DFT results

Task: estimate the r2SCAN meta-GGA result for TiTaC2 (P4/mmm, No. 123).
Answer: volume 10.7 Å³/atom

Task: estimate the r2SCAN+U result for Ca2AgNi2V2O8(AsO4) (Ibca) (remark: the magnetic order is undecided).
Answer: largest atomic moment 1.71 μB, magnetisation 0.00 T and lead of parallel spins over the best other order -1 meV per magnetic atom

Task: estimate the r2SCAN meta-GGA result for the (001) surface of Sc5Ta2B12 (P2/m).
Answer: surface energy 1.25 J/m2

Task: estimate the r2SCAN meta-GGA result for the (12-31) face of TiTa13C7 (P3, No. 143).
Answer: surface energy 2.67 J/m2

Task: estimate the r2SCAN meta-GGA result for Tl3AsO4 (P63).
Answer: formation energy -1.18 eV/atom

Task: estimate the HSE06 hybrid DFT result for InTe (R3m).
Answer: calculated band gap 1.02 eV
As measured, InTe (I4/mcm) has a band gap of 0.22 eV (polycrystal, optical absorption).

Task: estimate the r2SCAN+rVV10 result for Sr2Ag4Nb3O10 (Cmmm, No. 65).
Answer: formation energy -2.38 eV/atom

Q: What does r2SCAN+U give for V2O5 (vanadium(V) oxide) (Cc, No. 9)?
A: The static dielectric constant is 23.7.
Measurements on V2O5 (Pmmn) find a static permittivity of 14.

Q: What does r2SCAN+rVV10 give for K5Li2Sr2Te3 (P-3m1, No. 164)?
A: The volume is 48.2 Å³/atom.

Task: estimate the r2SCAN meta-GGA result for Ba2MgTaO6 (Fm-3m, No. 225).
Answer: density 6.94 g/cm³, energy above competing phases 77 meV/atom, cohesive energy 6.10 eV/atom and states at Fermi level 0.48 per eV per atom

Task: estimate the r2SCAN meta-GGA result for the (110) face of Mg4Pt3H4 (I4/mmm, No. 139).
Answer: surface energy 1.05 J/m2

Task: estimate the G0W0 from r2SCAN result for Li2Ir (P6/mmm, No. 191).
Answer: lifetime of electrons at 2 eV by G0W0 7.8 fs, inelastic mean free path of electrons at 2 eV by G0W0 5.2 nm, inelastic mean free path of electrons at 5 eV by G0W0 1.9 nm, lifetime of holes at 2 eV by G0W0 4.3 fs and inelastic mean free path of holes at 2 eV by G0W0 1.9 nm

Q: What does r2SCAN meta-GGA give for CuAu-type copper gallium selenide?
A: The shear modulus is 32 GPa and the Young's modulus is 83 GPa.

Task: estimate the r2SCAN+rVV10 result for Mg2BeTeSe2 (P3m1, No. 156) (temperature: 300).
Answer: lattice thermal conductivity in its best direction at 300 K by the Boltzmann equation in r2SCAN 21.16 W/(m K), mean lattice thermal conductivity with one isotope of each element at 300 K by the Boltzmann equation in r2SCAN 20.91 W/(m K), share of the heat-carrying phonons' scattering that is by four-phonon collisions at 300 K by the Boltzmann equation in r2SCAN 13.6 %, free path beyond which half of the heat is carried at 300 K by the Boltzmann equation in r2SCAN 74.2 nm, lattice thermal conductivity along a at 300 K by the Boltzmann equation in r2SCAN 21.16 W/(m K) and lattice thermal conductivity along b at 300 K by the Boltzmann equation in r2SCAN 21.16 W/(m K)

Task: estimate the r2SCAN meta-GGA result for SrAc2H4S2 (I4/mmm, No. 139).
Answer: volume 19.2 Å³/atom

Task: estimate the r2SCAN meta-GGA result for 4H-Ag (P63/mmc).
Answer: shear modulus 27 GPa and Young's modulus 74 GPa
Experimentally, Ag (Fm-3m) has a shear modulus of 30 GPa (polycrystal, annealed, commercial purity). Experimentally, Ag (fcc, Fm-3m) has a Young's modulus of 82.7 GPa.

Q: What does r2SCAN+rVV10 give for SbS2 (P-3m1)?
A: The formation energy is -0.15 eV/atom.

Q: What does r2SCAN+rVV10 give for Cs2CdGeTe4 (C2, No. 5)?
A: The volume is 41.1 Å³/atom.

Task: estimate the HSE06 hybrid DFT result for Sc6SeO12 (R-3, No. 148).
Answer: formation energy -3.08 eV/atom

Task: estimate the r2SCAN meta-GGA result for alpha-zinc molybdate.
Answer: bulk modulus 73 GPa

Q: What does rev-vdW-DF2 give for In4Sb3 (R-3m, No. 166)?
A: The net magnetic moment is 0.00 μB/atom.

Q: What does r2SCAN meta-GGA give for the (10-13) face of hexagonal diamond silicon?
A: The surface energy is 1.58 J/m2.
When Si (Fd-3m) is measured, the surface energy is 1.24 J/m².

Task: estimate the r2SCAN+DMFT at 600 K, paramagnetic result for TbCuO3 (Pnma, No. 62) (double counting: following, kelvin: 600) (remark: 4f levels left out; 4f moments left out).
Answer: paramagnet's gap by DMFT 0.0 eV, mass enhancement by DMFT 1.28, electronic heat capacity coefficient γ by DMFT, per formula unit 2.9 mJ/(mol K²), paramagnet's largest lasting local moment along one axis by DMFT 0.11 μB and largest instantaneous local moment along one axis by DMFT 0.92 μB

Q: What does r2SCAN+D4 give for the (101) face of ZrTe2Se (P21/m, No. 11)?
A: The surface energy is 0.19 J/m2.

Task: estimate the r2SCAN meta-GGA result for TaVCo2Si2 (Pmn21, No. 31).
Answer: density 9.04 g/cm³, energy above competing phases 13 meV/atom, cohesive energy 5.84 eV/atom and states at Fermi level 0.30 per eV per atom

Task: estimate the r2SCAN+rVV10 result for Ta3As2 (I4/mmm, No. 139).
Answer: density 13.07 g/cm³, energy above competing phases 83 meV/atom, cohesive energy 6.71 eV/atom and states at Fermi level 0.43 per eV per atom

Task: estimate the r2SCAN meta-GGA result for CaLaSe2 (P4/mmm, No. 123) (spin-orbit: if heavy).
Answer: resistivity at 300 K of a square wire 8 nm wide in r2SCAN, with any correction for spin-orbit coupling 38.5 μΩ cm

Task: estimate the r2SCAN meta-GGA result for Hf2CN (Fd-3m, No. 227).
Answer: volume 12.0 Å³/atom

Task: estimate the r2SCAN meta-GGA result for Cs4HgGa12Sb6P4 (I-42m, No. 121).
Answer: formation energy -0.35 eV/atom

Q: What does r2SCAN meta-GGA give for TiGeTe (P4/nmm)?
A: The shear modulus is 32 GPa and the Young's modulus is 76 GPa.

Task: estimate the r2SCAN meta-GGA result for Ba3LaTi4O12 (Im-3m).
Answer: density 6.16 g/cm³, energy above competing phases -1 meV/atom, cohesive energy 6.60 eV/atom and states at Fermi level 0.23 per eV per atom

Task: estimate the r2SCAN meta-GGA result for Mg5ZrAg4In2 (P4/mmm) (spin-orbit: if heavy).
Answer: resistivity at 300 K of a square wire 8 nm wide in r2SCAN, with any correction for spin-orbit coupling 22.0 μΩ cm